PET-MAD-S 1.6 (machine-learned potential) run on AuHgSn8 (space group C222, no. 21), uniaxially strained by -1.6% along [100] finished: atomic volume = 26 Å^3/atom
PW91 run on rock-salt NbC (space group Fm-3m) finished: atomic volume = 11 Å^3/atom [observed: volume = 11.16 Å³/atom (diffraction)]
LDA run on Sb4S3Se3 (space group P2/m) finished: atomic volume = 25 Å^3/atom
PBEsol run on ordered Co2Hf0.5Zr0.5Si2 (space group Cmmm, no. 65) finished: atomic volume = 13 Å^3/atom